Crystal  Space group  Case  Method  Remark  Result  lab value
MgCd3Sn2O6  Pm  neutral Sn vacancy (site 1 of 2), 24-atom cell  r2SCAN+D3(BJ)  -  calculated largest gap near E$_F$ 0.631 eV; calculated energy separation between the highest filled and lowest empty states 0.631 eV  -
ordered In$_{0.25}$Ga$_{0.5}$Al$_{0.25}$Se  No. 156  -  BEEF-vdW  -  calculated largest gap near E$_F$ 1.039 eV; calculated energy separation between the highest filled and lowest empty states 1.039 eV  -
F$_6$GaIn$_2$Na  No. 225  -  DFT (r2SCAN)  -  calculated largest gap near E$_F$ 3.469 eV; calculated energy separation between the highest filled and lowest empty states 3.469 eV  -
FeCr2O4  Cmcm  neutral Fe vacancy, 42-atom cell  DFT (r2SCAN)  doubtful: the moment doesn't fit the electron count, so bands are partly filled on this k-mesh  calculated largest gap near E$_F$ 0.507 eV; calculated energy separation between the highest filled and lowest empty states 0.000 eV  undoped FeCr2O4 (Fddd): band gap = 2.5 eV (single crystal, 10 K, optical conductivity onset from reflectivity)
CsLiCd3O4  Cm  neutral Cd vacancy (site 1 of 3), 27-atom cell  HISS  doubtful: the result may owe much to the strain of another method's geometry  calculated largest gap near E$_F$ 1.524 eV; calculated energy separation between the highest filled and lowest empty states 1.524 eV  -
Bi$_2$Cs$_2$Pd  No. 15  Rb substitutional on Cs (18-fold site), 1 in 12  hybrid DFT (HSE06)  -  calculated largest gap near E$_F$ 1.015 eV; calculated energy separation between the highest filled and lowest empty states 1.015 eV  -
zinc metasilicate ilmenite  -  Co substitutional on Si, 1 in 14  HSEsol  doubtful: the result may owe much to the strain of another method's geometry  calculated largest gap near E$_F$ 2.649 eV; calculated energy separation between the highest filled and lowest empty states 2.649 eV; total spin magnetic moment of the cell 1 μ_B; maximum site-projected spin moment 1.219 μ_B  -
chalcopyrite CuGaS2  I-42d  In substituting for Ga, 1 in 8  AM05  -  calculated largest gap near E$_F$ 0.767 eV; calculated energy separation between the highest filled and lowest empty states 0.767 eV  undoped CuGaS2 (chalcopyrite, I-42d): band gap = 2.43 eV (direct)
chalcopyrite zinc tin arsenide  -  W substitutional on Zn, 10% W  DFT (PBEsol)  -  calculated largest gap near E$_F$ 0.230 eV; calculated energy separation between the highest filled and lowest empty states 0.000 eV  undoped ZnSnAs2 (I-42d): band gap = 0.7 eV
ordered Hf$_{0.8}$Ti$_{0.2}$S$_2$  No. 164  neutral missing S atom (site 2 of 5), 45-atom cell  B3LYP  doubtful  calculated largest gap near E$_F$ 1.107 eV  -
LaYS3  P21/m  As substituting for S (5-fold site), 1 in 24  optB88-vdW  -  calculated largest gap near E$_F$ 0.311 eV; calculated energy separation between the highest filled and lowest empty states 0.311 eV  -
AgBr$_3$Pb  No. 6  -  LC-ωPBE  -  calculated largest gap near E$_F$ 8.234 eV; calculated energy separation between the highest filled and lowest empty states 8.234 eV  -
theta-Al2O3  C2/m  Cr substituting for Al (6-fold site), 1 in 12  hybrid DFT (HSE06)  -  calculated largest gap near E$_F$ 5.577 eV; calculated energy separation between the highest filled and lowest empty states 5.577 eV; total spin magnetic moment of the cell 3 μ_B  undoped Al2O3 (θ, C2/m): band gap = 7.4 eV
MgCd4ZnS6  Pm  neutral S-on-Cd antisite (site 3 of 4), 24-atom cell  HSEsol  -  calculated largest gap near E$_F$ 1.935 eV; calculated energy separation between the highest filled and lowest empty states 1.935 eV  -
ordered Sc$_{0.2}$In$_{0.4}$Al$_{0.4}$N  No. 8  -  hybrid DFT (HSE06)  -  calculated largest gap near E$_F$ 3.160 eV; calculated energy separation between the highest filled and lowest empty states 3.160 eV  -
GeIrSe  No. 2  neutral Ge-on-Ir antisite defect, 36-atom cell  DFT (r2SCAN)  -  calculated largest gap near E$_F$ 0.364 eV; calculated energy separation between the highest filled and lowest empty states 0.000 eV  -
Ti2PtNiGe2  P-4m2  -  hybrid DFT (HSE06)  -  calculated largest gap near E$_F$ 0.587 eV; calculated energy separation between the highest filled and lowest empty states 0.587 eV  -
barium aluminum tantalate  No. 225  Ir substitutional on Ta, 1 in 4  optB88-vdW  -  calculated largest gap near E$_F$ 2.290 eV; calculated energy separation between the highest filled and lowest empty states 0.000 eV  -
ordered AlTa$_{0.5}$Nb$_{0.5}$O$_4$  No. 8  neutral missing O atom (site 6 of 8), 36-atom cell  GW (G₀W₀@r2SCAN)  -  calculated largest gap near E$_F$ 2.788 eV; calculated energy separation between the highest filled and lowest empty states 2.335 eV  -
BiO$_6$Sn$_2$Ta  No. 146  -  TPSSh  -  calculated largest gap near E$_F$ 2.721 eV; calculated energy separation between the highest filled and lowest empty states 2.721 eV  -
ordered In$_{0.25}$Al$_{0.75}$P$_{0.5}$As$_{0.5}$  No. 156  neutral P-on-Al antisite defect (next to 4 P), 32-atom cell  hybrid DFT (HSE06)  -  calculated largest gap near E$_F$ 0.376 eV; calculated energy separation between the highest filled and lowest empty states 0.376 eV  -
BiCu$_2$InSe$_4$  No. 121  Sb substitutional on Bi, 1 in 4  HSE06+SOC  doubtful: the step to a band edge, which was taken from another method's bands, may not hold here  calculated largest gap near E$_F$ 1.118 eV; calculated energy separation between the highest filled and lowest empty states 1.118 eV  -
Cd$_5$Se$_3$Te$_4$Zn$_2$  No. 160  -  MS-B86bl  -  calculated largest gap near E$_F$ 0.443 eV; calculated energy separation between the highest filled and lowest empty states 0.443 eV  -
α-beryllium bromide  -  Se substitutional on Br, 12.5% Se  HSE06@PBE  -  calculated largest gap near E$_F$ 3.823 eV; calculated energy separation between the highest filled and lowest empty states 1.946 eV; total spin magnetic moment of the cell 1 μ_B; maximum site-projected spin moment 0.346 μ_B  -
wurtzite beryllium oxide  -  Ge substitutional on Be, 1 in 36  mBJ  -  calculated largest gap near E$_F$ 4.361 eV; calculated energy separation between the highest filled and lowest empty states 4.361 eV  undoped BeO (wurtzite, P63mc): band gap = 10.6 eV
AlN  Fm-3m  Mo substituting for Al, 1 in 27  HISS  -  calculated largest gap near E$_F$ 3.573 eV; calculated energy separation between the highest filled and lowest empty states 3.573 eV; total spin magnetic moment of the cell 3 μ_B; maximum site-projected spin moment 1.839 μ_B  undoped AlN (P63mc): band gap = 6.0 eV (direct)
Al$_5$As$_5$GaP  No. 25  neutral Al-on-As antisite defect (site 5 of 5), 24-atom cell  hybrid DFT (HSE06)  doubtful: a hybrid seldom loses a moment, so this one has probably kept a false state from its start  calculated largest gap near E$_F$ 0.688 eV; calculated energy separation between the highest filled and lowest empty states 0.000 eV; total spin magnetic moment of the cell 0.000 μ_B; maximum site-projected spin moment 0.000 μ_B  -
BaCa2MgSe4  Cmcm  Cl substituting for Se (next to 4 Ca), 1 in 16  hybrid DFT (HSE06)  -  calculated largest gap near E$_F$ 2.826 eV; calculated energy separation between the highest filled and lowest empty states 0.000 eV  -
bismuth orthosilicate  No. 220  B substitutional on Si, 1 in 6  DFT (r2SCAN)  -  calculated largest gap near E$_F$ 4.325 eV; calculated energy separation between the highest filled and lowest empty states 0.000 eV  undoped Bi4Si3O12 (I-43d): optical gap = 4.35 eV (single crystal, transmission cut-off wavelength)
ordered InGaSe$_{2.5}$Te$_{0.5}$  No. 1  -  HSE06+D3(BJ)  -  calculated largest gap near E$_F$ 0.908 eV; calculated energy separation between the highest filled and lowest empty states 0.908 eV  -
ordered In$_{0.75}$Ga$_{0.25}$Se$_{0.75}$S$_{0.25}$  No. 160  neutral missing Se atom (site 1 of 3), 32-atom cell  HSE06+D3(BJ)  -  calculated largest gap near E$_F$ 0.932 eV; calculated energy separation between the highest filled and lowest empty states 0.932 eV  -
Ga$_3$N$_2$P  No. 119  -  hybrid DFT (HSE06)  -  calculated largest gap near E$_F$ 0.776 eV; calculated energy separation between the highest filled and lowest empty states 0.776 eV  -